DFT results

compound, space group, system, experiment, method, remark, result
3C-gallium phosphide, -, "(110) surface plane, film 9.7 angstroms in thickness", "electron affinity = 3.74 eV ((110) face, photoemission ionisation energy less the band gap)", revPBE, -, electron affinity 4.14 eV
SnAl₄O₈, C2/m, "neutral aluminum-site vacancy (4-fold site), periodic cell with 26 atoms", -, GGA-PBEsol, -, average outward displacement of the defect's nearest neighbors 0.186 angstrom; largest host-atom relaxation distance 0.269 angstrom
Ga₂InSbAs₂, P3m1, "(11-20) surface plane, film 10.7 angstroms in thickness", -, GGA-PBE, -, electron affinity 4.10 eV
Al₂InSc₂N₅, R-3m, "neutral aluminum-site vacancy, periodic cell with 40 atoms", -, r²SCAN, -, average outward displacement of the defect's nearest neighbors 0.125 angstrom; largest host-atom relaxation distance 0.146 angstrom
delafossite silver indium oxide, R-3m, "(11-20) surface plane, film 8.2 angstroms in thickness", -, GGA-PBEsol, -, ionization potential 5.07 eV
YCI, -, two-dimensional crystal, -, GGA-PBE, -, electron work function 4.42 eV
InAlSc₂N₄, Pmm2, -, -, PET-OMat-S+D3(BJ) (machine-learned potential), doubtful: the cell and its end members may not have kept one structure, alloy formation enthalpy from the Pmmn parent compounds ScInN₂ and ScAlN₂ 65.94 meV atom⁻¹
Al₅Ga₃Sb₈, Cm, "neutral antisite aluminum on the antimony sublattice (site 6 of 6), relative to the pure elements, supercell of 32 atoms", -, GGA-PBE, doubtful, formation energy 1.59 eV
TaNbC, P3m1, "(11-20) surface plane, film 6.3 angstroms in thickness", -, DFT-LDA, doubtful: it includes the strain energy of another functional's geometry, E_surf 3.71 J/m^2
InBP2, R3m, "(11-20) surface, 3.7 Å film", -, GGA-PBEsol, -, calculated minimum direct band gap 1.166 eV
MoW₇, P-4m2, -, -, LAK, -, D(E) averaged from about 0.4 eV below to about 0.4 eV above EF 0.360 states/eV per atom
Mo₂TeS₃, Cm, "two-dimensional crystal, 1L", -, PET-OMat-S+D3(BJ) (machine-learned potential), -, cleavage energy Ecl 0.54 J/m^2